DFT results

Crystal & Space group & Case & Functional & Remark & Result & observed \\
\hline
potassium metaantimonate(10$\bar{1}$1) & R$\bar{3}$ & 13.6 Å thick layer & r²SCAN+D3(BJ) & doubtful: it includes the strain energy of another functional's geometry & specific surface energy 0.90 J/m2 & - \\
O$_{9}$Pb$_{3}$SnTiZr & Pm & - & HSE06 & - & calculated bandgap energy 3.74 eV & - \\
As$_{3}$Hg$_{2}$I(001) & C2/c & 12.5 Å thick layer & HSE06 & - & calculated bandgap energy 0.00 eV & - \\
MoSi$_{8}$Ti$_{3}$ & C222 & neutral vacant Ti site (site 2 of 2), 36 atoms per supercell & PBEsol & - & density of electronic states g(E) within roughly 0.4 eV on either side of the Fermi level 0.367 states/eV per atom & - \\
Sr2HfTiO6 & I4/m & - & PBEsol & doubtful & effective mass of electrons 0.80 mₑ & - \\
Ba2AgSb & Fm-3m & (110) surface, 11.6 Å film & PBE0@PBE & - & calculated bandgap energy 1.01 eV & - \\
Mg5ZnGaAl3O12 & Cm & - & PBE & - & formation energy per atom -2.47 eV per atom & - \\
Sb2Te3 & R-3m & sheet, 3 layers & PBEsol+D3(BJ) & - & EA 4.20 eV & - \\
ordered Cd$_{0.5}$Zn$_{0.5}$Se & P$\bar{4}$m2 & neutral vacant Cd site, 32-atom cell, μ$_{i}$ = μ$_{i}$(pure element) & PBEsol & - & defect formation enthalpy ΔH$_{f}$ 3.10 eV & - \\
Al$_{3}$N$_{4}$Y & Cmmm & - & PBE & - & a-axis lattice constant 6.143 angstrom; lattice constant b 8.575 angstrom; unit cell dimension c 3.082 angstrom; mass per unit volume 4.620 g/cm^3; average nearest-neighbour interatomic distance 2.094 angstrom; mean bond length at the Al site for 6-fold coordination 2.130 angstrom & - \\
AsHg$_{2}$I & R3m & - & PBE+D3(BJ) & doubtful: it includes the strain energy of another functional's geometry & formation energy per atom -0.12 eV per atom & - \\
BiGe$_{2}$SbTe$_{5}$ & Cm & - & HSE06 & - & calculated smallest direct gap 0.387 eV & - \\
CdCl2-type manganous chloride & - & 2D sheet, 3 layers thick & rev-vdW-DF2 & not the ground state & net magnetization 1.67 μ_B/atom & - \\
ordered In$_{0.5}$Al$_{0.5}$As(11$\bar{2}$0) & P3m1 & 10.4 Å thick layer & LDA & - & calculated smallest direct gap 1.248 eV & - \\
FeNiB2 & Pmn21 & S substituting for B (next to 2 B, 3 Fe and 4 Ni), 1 in 16 & PBEsol & - & density of electronic states g(E) within roughly 0.4 eV on either side of the Fermi level 0.521 states/eV per atom & - \\
ordered Hf$_{0.5}$Ti$_{0.5}$O$_{2}$ & I$\bar{4}$m2 & - & PBE & - & calculated bandgap energy 2.19 eV & Hf0.5Ti0.5O2 (orthorhombic, Pbcn): optical gap 3.42 eV (nanostructure, nanocrystalline sputtered film, allowed indirect transition, optical transmission) \\
RuIrBr6 & P-31m & Te substituting for Br, 1 in 18 & r²SCAN+rVV10 & - & density of electronic states g(E) within roughly 0.4 eV on either side of the Fermi level 0.435 states/eV per atom & - \\
CGeSi$_{6}$ & R3 & - & PBE+D2 & doubtful: it includes the strain energy of another functional's geometry & ΔH$_{mix}$ relative to GeSi$_{3}$ (R$\bar{3}$) and CSi$_{3}$ (R$\bar{3}$) 87.07 meV atom⁻¹ & - \\
ordered AlAs$_{0.5}$Sb$_{0.5}$(11$\bar{2}$0) & R3m & 4.2 Å thick layer & LAK & doubtful: it includes the strain energy of another functional's geometry & specific surface energy 0.56 J/m2 & - \\
AlAs$_{3}$In$_{2}$(100) & I$\bar{4}$m2 & 8.5 Å thick layer & PET-MAD-S 1.6 (machine-learned potential) & - & specific surface energy 0.64 J/m2 & - \\
RhRu$_{3}$ & P$\bar{6}$m2 & neutral Ru-on-Rh antisite defect, supercell of 36 atoms, under ruthenium-rich conditions & SevenNet-0 (machine-learned potential) & - & defect formation enthalpy ΔH$_{f}$ -0.20 eV & - \\
SnS2 & Fd-3m & (001) surface, 7.8 Å film & r2SCAN & - & EA 4.85 eV & SnS2 (2H polytype, hexagonal layered, P-3m1): electron affinity 4.16 eV (single crystal, (001) face, 300 K, IPES and XPS secondary electron cut-off) \\
CNNbZr & P4/mmm & neutral interstitial C, 32-atom cell, μ$_{i}$ = μ$_{i}$(pure element) & MACE-MPA-0 (machine-learned potential) & - & defect formation enthalpy ΔH$_{f}$ 4.28 eV & - \\
boron nitride & Fmm2 & 2D sheet, 2 layers thick & HSE06@PBE & - & EA 1.15 eV & BN (cubic, F-43m): electron affinity -0.3 eV \\